DFT results

| Compound | Symmetry | Functional | Remark | Result | experiment |
|---|---|---|---|---|---|
| orthorhombic Ce₄CuO₉ | Fmmm, orthorhombic | hybrid DFT (HSE06) | - | calculated smallest direct band-gap energy E_g,dir 2.70 eV | - |
| rhombohedral CaCdIn(OH)S₃ | R3̄m, rhombohedral | HSE06+D3 | - | calculated smallest direct band-gap energy E_g,dir 2.44 eV; calculated band-gap energy (incl. SOC) 2.07 eV; crystal density 4.48 g cm⁻³; decomposition energy ΔE_d (compound minus competing phases) 63 meV/atom | - |
| monoclinic MgTcO₄F | C2/c, monoclinic | hybrid DFT (HSE06) | - | calculated smallest direct band-gap energy E_g,dir 4.68 eV | - |
| RbSnGeSiP3 | Pnma | hybrid DFT (HSE06) | - | calculated smallest direct band-gap energy E_g,dir 1.81 eV | - |
| hexagonal MgZn₃O₄ | P6₃mc, hexagonal | hybrid DFT (HSE06) | - | calculated smallest direct band-gap energy E_g,dir 3.20 eV | Mg0.25Zn0.75O (alloy, wurtzite, P63mc): band gap 3.8 eV (film, 300 K, optical absorption) |
| rhombohedral BaYbS₂ | R3̄m, rhombohedral | hybrid DFT (HSE06) | - | calculated smallest direct band-gap energy E_g,dir 0.87 eV | - |
| Cu2Al2Te3Se | P2221 | hybrid DFT (HSE06) | - | calculated smallest direct band-gap energy E_g,dir 2.08 eV; crystal density 5.10 g cm⁻³; decomposition energy ΔE_d (compound minus competing phases) 13 meV/atom | - |
| triclinic PbHg₁₀TcTe₄S₈ | P1, triclinic | hybrid DFT (HSE06) | - | calculated smallest direct band-gap energy E_g,dir 0.58 eV | - |
| orthorhombic BaSn₂O₅ | Cmcm, orthorhombic | hybrid DFT (HSE06) | - | calculated smallest direct band-gap energy E_g,dir 3.52 eV; calculated band-gap energy (incl. SOC) 3.09 eV; crystal density 6.47 g cm⁻³; decomposition energy ΔE_d (compound minus competing phases) 126 meV/atom | - |
| trigonal Zn₃TeSe₂ | P3m1, trigonal | hybrid DFT (HSE06) | - | calculated smallest direct band-gap energy E_g,dir 1.38 eV; calculated band-gap energy (incl. SOC) 1.07 eV | - |
| AlSiNTe2 | P3m1 | hybrid DFT (HSE06) | - | calculated smallest direct band-gap energy E_g,dir 1.29 eV; calculated band-gap energy (incl. SOC) 0.79 eV | - |
| monoclinic RbV₃O₈ | P2₁/m, monoclinic | hybrid DFT (HSE06) | - | calculated smallest direct band-gap energy E_g,dir 3.64 eV | - |
| tetragonal LiAsN₂ | I4̄2d, tetragonal | hybrid DFT (HSE06) | - | calculated smallest direct band-gap energy E_g,dir 5.08 eV; calculated band-gap energy (incl. SOC) 5.07 eV | - |
| Ca5Sn2As6 | Pbam | hybrid DFT (HSE06) | - | calculated smallest direct band-gap energy E_g,dir 0.58 eV | - |
| tetragonal CuGaSiTe₄ | I4̄, tetragonal | hybrid DFT (HSE06) | - | calculated smallest direct band-gap energy E_g,dir 2.08 eV | - |
| orthorhombic Y₃InSe₆ | Pnnm, orthorhombic | hybrid DFT (HSE06) | - | calculated smallest direct band-gap energy E_g,dir 1.45 eV; calculated band-gap energy (incl. SOC) 1.42 eV | - |
| triclinic Fe₂GaV₃O₁₂ | P1̄, triclinic | r2SCAN+U | - | calculated smallest direct band-gap energy E_g,dir 2.70 eV | - |
| arsenopyrite-type FeSbS | - | hybrid DFT (HSE06) | - | calculated smallest direct band-gap energy E_g,dir 1.70 eV; calculated band-gap energy (incl. SOC) 1.32 eV | - |
| rhombohedral KCuIr₂S₄ | R3m, rhombohedral | hybrid DFT (HSE06) | - | calculated smallest direct band-gap energy E_g,dir 1.80 eV; calculated band-gap energy (incl. SOC) 1.55 eV; crystal density 6.97 g cm⁻³; decomposition energy ΔE_d (compound minus competing phases) 83 meV/atom | - |
| MnTa(PO4)3 | R-3 | r2SCAN+U | - | calculated smallest direct band-gap energy E_g,dir 2.39 eV | - |
| rhombohedral LaZnSbO | R3̄m, rhombohedral | hybrid DFT (HSE06) | - | calculated smallest direct band-gap energy E_g,dir 0.97 eV; calculated band-gap energy (incl. SOC) 0.64 eV; crystal density 6.41 g cm⁻³; decomposition energy ΔE_d (compound minus competing phases) 81 meV/atom | - |
| tetragonal NdAgCl₄ | I4₁/a, tetragonal | hybrid DFT (HSE06) | 4f levels left out | calculated smallest direct band-gap energy E_g,dir 4.84 eV | - |
| monoclinic Rb₃Gd₂ScO₆ | C2/m, monoclinic | hybrid DFT (HSE06) | - | calculated smallest direct band-gap energy E_g,dir 4.94 eV; calculated band-gap energy (incl. SOC) 4.87 eV | - |
| rhombohedral barium orthovanadate | R3̄m, rhombohedral | hybrid DFT (HSE06) | - | calculated smallest direct band-gap energy E_g,dir 5.64 eV; crystal density 5.15 g cm⁻³; decomposition energy ΔE_d (compound minus competing phases) -124 meV/atom | optical gap 4.0 eV (rhombohedral, fundamental absorption boundary, optical absorption), density 5.14 g/cm³ (hexagonal, 298 K) |